Simulation summary

rev-vdW-DF2 gives Au1 Pt3 (P4/mmm, No. 123) a cell volume per atom of 15.9 Å³ per atom. GGA-PBEsol predicts that Al3 P5 Sb2 (I4̄m2, No. 119) (at 3 gigapascals) has a cell volume per atom of 22.2 Å³ per atom. SevenNet-0 (machine-learned potential) predicts that Bi1 Br6 Cs1 Li2 (R3̄, No. 148) (-0.5% (101̄0) biaxial strain) has a cell volume per atom of 38.2 Å³ per atom. vdW-DF-cx gives Ta2Nb4C3N3 (P3m1) a cell volume per atom of 10.8 Å³ per atom. PET-OMAD-S (machine-learned potential) gives Ga1 Hf2 Si3 (R3̄m, No. 166) a cell volume per atom of 15.4 Å³ per atom. GGA-PBEsol gives ordered In₂.₅Ga₀.₅NBi₂ (C2, No. 5) a cell volume per atom of 26.6 Å³ per atom. r2SCAN meta-GGA predicts that YSc2In2N5 (Imm2) has a cell volume per atom of 12.5 Å³ per atom. rVV10 predicts that Nb1 Se4 W1 (Cm, No. 8) has a cell volume per atom of 22.1 Å³ per atom. r2SCAN meta-GGA gives Al1 B2 N2 P1 (I4̄m2, No. 119) (under uniaxial strain of +1.5% in the [001] direction) a cell volume per atom of 9.4 Å³ per atom. PET-OMat-S+D3(BJ) (machine-learned potential) predicts that Be1 Te1 (R3̄m, No. 166) has a cell volume per atom of 22.1 Å³ per atom. GGA-PBEsol predicts that In2 P2 Sr1 (P6₃/mmc, No. 194) has a cell volume per atom of 25.7 Å³ per atom. Experimentally, In2 P2 Sr1 (P63/mmc) has a volume of 25.86 Å³/atom (90 K, diffraction). PET-MAD-S 1.6 (machine-learned potential) gives Cs2 I4 Te1 (I4/mmm, No. 139) a cell volume per atom of 53.2 Å³ per atom. r2SCAN+D3(BJ) predicts that Br3 Cl1 I8 (P1, No. 1) has a cell volume per atom of 40.1 Å³ per atom. optPBE-vdW gives PdAl2 (Fm-3m) (+3.6% biaxial strain in the (001) plane) a cell volume per atom of 18.1 Å³ per atom. DFT-LDA gives RbNaCa2AsSb (P4mm) a cell volume per atom of 33.4 Å³ per atom. GGA-PBEsol gives Rb3CrO3F3 (R3) a cell volume per atom of 17.7 Å³ per atom. r2SCAN+rVV10 predicts that Bi1 Sb1 Se1 Te2 (P2/m, No. 10) (under uniaxial strain of -0.75% in the [010] direction) has a cell volume per atom of 31.9 Å³ per atom. r2SCAN meta-GGA predicts that In1 Lu1 Nb2 O8 (Cm, No. 8) has a cell volume per atom of 14.5 Å³ per atom. MACE-MPA-0 (machine-learned potential) predicts that BaBe2Sb2 (I4/mmm) has a cell volume per atom of 24.5 Å³ per atom. EAM (force field) predicts that Ag3Cu (P4/mmm) has a cell volume per atom of 16.0 Å³ per atom. AM05 predicts that Co1 La1 Ni1 Se6 Y1 (R3, No. 146) has a cell volume per atom of 19.8 Å³ per atom. GGA-PBEsol predicts that Ba1 Na4 Sb2 (R3̄m, No. 166) has a cell volume per atom of 30.8 Å³ per atom. WC gives Ba2 Bi2 Cd1 (Cmc2₁, No. 36) a cell volume per atom of 37.9 Å³ per atom. GGA-PBEsol predicts that GeTe2 (Fdd2) has a cell volume per atom of 35.2 Å³ per atom.